DFT results

1. InCrO2 (space group R-3m): DFT (r2SCAN) highest spin moment of any atom 2.602 Bohr magnetons, degree of spin polarisation around E_F -8.50 %
2. Cu4O3 (space group I41/amd): hybrid DFT (HSE06) highest spin moment of any atom 0.725 Bohr magnetons; vs measured: ordered moment 0.46 μB (single crystal, for Cu, single-crystal neutron diffraction)
3. NaCuF₃ (100) (space group #62), 11.1 Å thick: r²SCAN+D3(BJ) highest spin moment of any atom 0.781 Bohr magnetons
4. Rb₂TiBr₆ (space group #225), V(Rb)⁰ defect, 36-atom supercell: r²SCAN+D3(BJ)-ATM highest spin moment of any atom 0.038 Bohr magnetons
5. zinc-blende SiGe, Na(Si) defect, substituted fraction x = 1/27: vdW-DF-cx highest spin moment of any atom 0.218 Bohr magnetons
6. UMo2O6 (space group C2/m): DFT (r2SCAN) highest spin moment of any atom 1.608 Bohr magnetons
7. Al₈PAs₅Sb₂ (space group #8), V(Al)⁰ defect (site 3 of 8), 32-atom supercell: AM05 highest spin moment of any atom 0.155 Bohr magnetons
8. NaPrO₂ (001) (space group #141), 5.4 Å thick: DFT (r2SCAN) highest spin moment of any atom 1.857 Bohr magnetons